Computed values

r2SCAN+U gives Ni12FeO13 in R-3 a bulk modulus B of 209 GPa.

r2SCAN meta-GGA gives Lu6Zr13N20 in R-3m a bulk modulus B of 228 GPa.

r2SCAN+rVV10 gives Zr3Te2 in I4/mmm a bulk modulus B of 53 GPa.

r2SCAN meta-GGA gives Ti3HgC2 in P6_3/mmc a bulk modulus B of 163 GPa.

r2SCAN meta-GGA gives BaPtAl3 in I4mm a bulk modulus B of 74 GPa.

r2SCAN meta-GGA predicts that CaCu(PO4)(OH) in P212121 has a bulk modulus B of 95 GPa.

r2SCAN meta-GGA predicts that Y2NbVO8 in I-4 has a bulk modulus B of 150 GPa.

r2SCAN meta-GGA predicts that Ta5N6 in P6_3/mcm has a bulk modulus B of 309 GPa. In the lab, it shows a bulk modulus of 287 GPa (powder, synchrotron XRD in a diamond anvil cell to 41 GPa).